Simulation summary

With optB88-vdW, we obtain for Co4HfZrSi4 (C2/m) (+2% biaxial strain in the (100) plane, other dimensions held) a calculated bandgap of 0.00 eV.

With GW (G₀W₀@LDA), we obtain for cubic K3Sb (Fm-3m) (at 2 GPa) a calculated bandgap of 2.35 eV. When K3Sb (cubic, Fm-3m) is measured, the band gap is 1.4 eV (p-type photocathode).

With PBEsol, we obtain for ordered Ge₁.₅Si₁.₅N₄ (P31c) a calculated bandgap of 3.54 eV.

Calculations on LiHV₂O₆ (R3) (at 1.5 GPa) with HSE06 yield a calculated bandgap of 3.35 eV.

Calculations on an isolated sheet of PbTiCl₃I₃ (strained -0.8% along both in-plane axes) with PW91 yield a calculated bandgap of 1.26 eV.

With PBE+D3(BJ), we obtain for AlNbN₂Br₂ (Pm) ((100)-plane biaxial strain: +1%) a calculated bandgap of 1.14 eV.

Calculations on fluorite-type tin dioxide with PBEsol (remark: doubtful) yield a calculated bandgap of 0.20 eV. When SnO2 (phase not stated) is measured, the band gap is 3.6 eV (macroscopic bulk).

Calculations on Pb₃TiO₅ (I4/mcm) (using the Ba₃TiO₅ cell parameters) with PBEsol yield a calculated bandgap of 1.50 eV.

With GW (G₀W₀@LDA), we obtain for ordered W₀.₅Mo₀.₅SSe (P3m1) ((0001)-plane biaxial strain: +1.5%) (remark: doubtful) a calculated bandgap of 1.10 eV. Experiment gives W0.5Mo0.5SSe (alloy, P63/mmc) an optical gap of 1.74 eV (nanostructure, UV-Vis absorbance).

Calculations on WPBr (P-6m2) (on the lattice of WAsBr) with rev-vdW-DF2 yield a calculated bandgap of 0.00 eV.

With PBEsol, we obtain for chalcopyrite copper gallium diselenide ((001)-plane biaxial strain: +2.4%) a calculated bandgap of 0.00 eV. In the lab, unstrained CuGaSe2 (I-42d) shows a band gap of 1.68 eV (bulk).

Calculations on double perovskite Ba₂CaIrO₆ with LAK (remark: not the ground state) yield a calculated bandgap of 0.75 eV.

Calculations on barium calcium tungstate (I4/m) ((110)-plane biaxial strain: -1.2%) with HSE06@PBE yield a calculated bandgap of 4.73 eV. In the lab, unstrained Ba2CaWO6 (I4/m) shows an optical gap of 3.6 eV (at room temperature, from the onset of optical absorption).

With HSE06, we obtain for silica (C2/c) a calculated bandgap of 7.33 eV. Experiment gives SiO2 (phase not stated) a band gap of 9.0 eV (300 K).

With r²SCAN, we obtain for Ge₂As₂Te₅ (P-3m1) (remark: doubtful: the k-points may have missed a band edge, or a crossing of bands) a calculated bandgap of 0.28 eV.

Calculations on BiSb₃S₂Te₄ (R3m) ((001)-plane biaxial strain: +2.4%) with r²SCAN+rVV10 (remark: doubtful: the gap is so narrow that the bands may be crossed or inverted) yield a calculated bandgap of 0.05 eV.